Calculated properties

L12 Pt3Co, under biaxial strain of -1% in the (110) plane by r2SCAN meta-GGA (remark: doubtful: the cells may be in different spin or electronic states, so their differences needn't come from the stated change) => electronic DOS in a window of about ±0.2 eV centered on the Fermi energy 0.768 states/eV per atom, Fermi-surface average of vF 4.249 10⁵ m/s, spin polarization ratio near the Fermi energy -12.87 %, maximum local spin moment 2.268 μ_B, strain energy -63.38 meV atom⁻¹, mean in-plane stress σ∥ (positive = tensile) -4.271 GPa; vs observed: unstrained Pt3Co (Pm-3m): ordered moment 1.64 μB (for Co, polarized neutron diffraction)
Pd5NiGe4 in Pm by BEEF-vdW => electronic DOS in a window of about ±0.2 eV centered on the Fermi energy 0.211 states/eV per atom
Pb4SSe2Te in I-42m, on the lattice of Hg4SSe2Te by r2SCAN meta-GGA => electronic DOS in a window of about ±0.2 eV centered on the Fermi energy 0.179 states/eV per atom
Ni5Sc4Y in No. 123, at the lattice parameters of YSc4Ir5 by vdW-DF2 (remark: doubtful) => electronic DOS in a window of about ±0.2 eV centered on the Fermi energy 0.760 states/eV per atom
PbHg2SiAs4 in No. 121 by SCAN => electronic DOS in a window of about ±0.2 eV centered on the Fermi energy 0.211 states/eV per atom
ZnCaGe in No. 194 by OFR2 => electronic DOS in a window of about ±0.2 eV centered on the Fermi energy 0.201 states/eV per atom
Ga3NiY4 in No. 44, at the lattice parameters of Y4PtGa3 by DFT (PBEsol) => electronic DOS in a window of about ±0.2 eV centered on the Fermi energy 0.856 states/eV per atom
Sb3Se4 in R-3m, -1.2% uniaxial strain along [11-20] by TASK => electronic DOS in a window of about ±0.2 eV centered on the Fermi energy 0.354 states/eV per atom
GaNbHf2 in No. 63, at the lattice parameters of Hf2NbAl by r2SCAN meta-GGA => electronic DOS in a window of about ±0.2 eV centered on the Fermi energy 0.805 states/eV per atom, Voigt–Reuss–Hill shear modulus 49.36 GPa, VRH Young's modulus 130.3 GPa, Hill-averaged Poisson ratio 0.319, longitudinal sound velocity vl (polycrystalline) 4.079 km/s, transverse acoustic velocity vT in polycrystalline form 2.101 km/s
ordered RbZn0.5Cd0.5As in No. 115 by DFT (PBEsol) => electronic DOS in a window of about ±0.2 eV centered on the Fermi energy 0.051 states/eV per atom
Ti2Nb3Ni5 in P4/mmm by rVV10 => electronic DOS in a window of about ±0.2 eV centered on the Fermi energy 1.059 states/eV per atom
GeSeTe in No. 71, at 3 GPa by r2SCAN+D3(BJ)-ATM => electronic DOS in a window of about ±0.2 eV centered on the Fermi energy 0.198 states/eV per atom
AlPd2Y in No. 194, +2% biaxial strain in (0001), no Poisson relaxation by r2SCAN-L => electronic DOS in a window of about ±0.2 eV centered on the Fermi energy 0.583 states/eV per atom, strain energy 11.05 meV atom⁻¹, mean in-plane stress σ∥ (positive = tensile) 4.708 GPa
MoTi2Ge6 in No. 21, under biaxial strain of +1% in the (001) plane by DFT (PBEsol) => electronic DOS in a window of about ±0.2 eV centered on the Fermi energy 0.335 states/eV per atom, strain energy 3.046 meV atom⁻¹, mean in-plane stress σ∥ (positive = tensile) 3.095 GPa
TiTaSi3C5 in No. 8, uniaxially strained by +2% along [001] by DFT (PBEsol) => electronic DOS in a window of about ±0.2 eV centered on the Fermi energy 0.175 states/eV per atom, strain energy 4.606 meV atom⁻¹, σ (uniaxial, tension positive) 6.680 GPa
Rh5Y2P2 in No. 123 by HSE06 hybrid DFT (remark: doubtful) => electronic DOS in a window of about ±0.2 eV centered on the Fermi energy 0.356 states/eV per atom